Simulation summary

Compound & Symmetry & Functional & Result & experiment \\
\hline
stannite-type copper zinc silicon sulfide & - & r2SCAN & magnetic moment per atom 0.00 μB/atom & - \\
breithauptite (nickel antimonide) & - & r2SCAN & rigidity modulus 59 GPa; modulus of elasticity in tension 153 GPa & - \\
NiCoS4 & P2_1/c & r2SCAN & theoretical band-gap energy 0.00 eV & - \\
Gd12Co6Pb & Im-3 & r2SCAN & magnetic moment per atom 4.46 μB/atom & - \\
Ge2TeSe & R-3m & G0W0 with spin-orbit coupling & theoretical band-gap energy 0.36 eV & - \\
Co2C (dicobalt carbide) & Pnnm & r2SCAN & V/N 9.0 Å3/atom & volume 9.38 Å³/atom (diffraction) \\
(0001)-oriented ω-zirconium surface & P6/mmm & r2SCAN & surface energy per unit area 1.94 J m⁻² & Zr (α (hcp), P63/mmc): mean surface energy 1.9 J/m² \\
cubic lead zirconate & - & r2SCAN & bulk elastic modulus 171 GPa & PbZrO3 (Pbam): bulk modulus 102 GPa \\